Computed values

Cu5Pt3 [P-6m2]
functional: PBE
volume: 14.3 Å³ per atom

Fe4Co3 [R3]
functional: PBE
net magnetic moment: 2.15 μB per atom

MoSi7C8 [R3m], at 6 GPa
functional: r2SCAN+rVV10
density of states within about 0.4 eV of the Fermi level: 0.131 states/eV per atom

Bi2NbTe3 [P-3m1], lattice parameters set to Bi2SbTe3 values
functional: rev-vdW-DF2
remark: doubtful
density of states within about 0.2 eV of the Fermi level: 1.658 states/eV per atom

PtTe2 [P-3m1]
functional: r2SCAN+rVV10
volume: 25.0 Å³ per atom
expt.: volume 24.43 Å³/atom (diffraction)

ordered Ag3P0.5As0.5 [P-6m2]
functional: PBE
lattice constant a: 4.601 Å
lattice constant c: 8.182 Å
density: 8.336 g/cm³
mean distance to the nearest neighbour: 2.646 Å

HfZrTi2N4 [Cmmm], +3% biaxial strain in the (001) plane
functional: PW91
density of states within about 0.2 eV of the Fermi level: 0.477 states/eV per atom
energy relative to the unstrained cell: 30.15 meV/atom
mean in-plane stress, positive in tension: 14.28 GPa

Sn3SSeTe [P3m1]
functional: PBEsol
elastic constant C44: 51.09 GPa
Poisson's ratio (Hill average): 0.259
longitudinal speed of sound in a polycrystal: 3.968 km/s
transverse speed of sound in a polycrystal: 2.265 km/s
elastic Debye temperature: 250.5 K

cubic gallium phosphide
functional: PBE+D3(BJ)
theoretical smallest direct gap: 1.886 eV
expt.: smallest direct gap 2.77 eV (E0 transition)

Li8HfO6 [R-3]
functional: HSE06@PBE
theoretical band gap: 7.36 eV

Be3Zn3S4Se2 [Cm]
functional: PBE
volume: 18.3 Å³ per atom

PtBrCl [Cc]
functional: LDA
formation energy: -0.47 eV per atom